| crystal | space group | case | theory | remark | result | experiment |
|---|---|---|---|---|---|---|
| Sb$_{6}$SeTe$_{8}$ | Cm | +2.4% shear strain between [010] and [001] | PBE+D3(BJ) | - | average distance from each atom to its closest neighbor 2.978 angstrom; shortest bond length from Se to its first coordination sphere 2.798 angstrom; longest Se bond length in the first coordination shell 2.856 angstrom | - |
| Cd$_{2}$SeTe | P3m1 | - | Stillinger-Weber (force field) | - | volume per atom 30.7 Å³/atom | - |
| α-PbF2 | Pnma | +0.5% biaxial strain in the (010) plane | PBEsol | - | strain energy per atom 0.188 meV/atom; average in-plane stress (σ$_{xx}$ + σ$_{yy}$)/2 (tensile > 0) 0.372 GPa | - |
| NiFe2MoO6 | R3 | - | PBE+U | - | largest local magnetic moment (spin contribution) 3.750 μ_B | - |
| MgZnO2 | Pm | +2% biaxial strain in the (010) plane, other dimensions held | PBE | - | average electron effective mass 0.26 m_e | - |
| PdNi$_{6}$Cu$_{2}$Sn$_{3}$ | P$\bar{3}$m1 | - | PET-OMat-S (machine-learned potential) | - | volume per atom 13.6 Å³/atom | - |
| CuAlCl4 | P2/m | - | r²SCAN | - | computed E$_{gap}$ 2.19 eV | CuAlCl4 (P-42c): optical gap 4.39 eV (powder, diffuse reflectance) |
| Ga5P4As | I-4m2 | - | GFN1-xTB (tight binding) | - | compression modulus 67 GPa | - |
| PtSe2 | - | sheet | PBE | - | computed minimum direct band gap 1.502 eV | - |
| YIn$_{2}$Al$_{2}$N$_{5}$ | Cm | -1% uniaxial strain along [010] | CHGNet 0.3.0+D3(BJ) (machine-learned potential) | - | strain energy per atom 0.364 meV/atom; σ$_{uniaxial}$ (tensile > 0) -0.954 GPa | - |
| Mn$_{2}$FeNi | P4/mmm | - | MEAM (force field) | without LO-TO splitting | highest-frequency Γ mode without LO–TO splitting 289 cm^-1 | - |
| zinc blende cadmium sulfide | F$\bar{4}$3m | +4.5% shear strain between [001] and [110] | GLLB-SC | - | computed minimum direct band gap 2.226 eV | unstrained CdS (sphalerite, F-43m): band gap 2.4 eV |
| In$_{4}$P$_{3}$As | I$\bar{4}$2m | - | r²SCAN | - | volume per atom 26.4 Å³/atom | - |
| ScGa$_{2}$AlN$_{4}$ | P$\bar{4}$2m | - | SevenNet-l3i5 (machine-learned potential) | without LO-TO splitting | highest-frequency Γ mode without LO–TO splitting 690 cm^-1 | - |
| bismuth (Bi) | Fmmm | - | PBE+D3(BJ) | - | DOS near E$_{F}$ (about ±0.4 eV) 0.570 states/eV per atom; max. Γ phonon freq. (computed cell) 92.78 cm^-1 | - |
| GeScSbTe$_{4}$ | - | sheet | LDA | doubtful | IP 5.20 eV | - |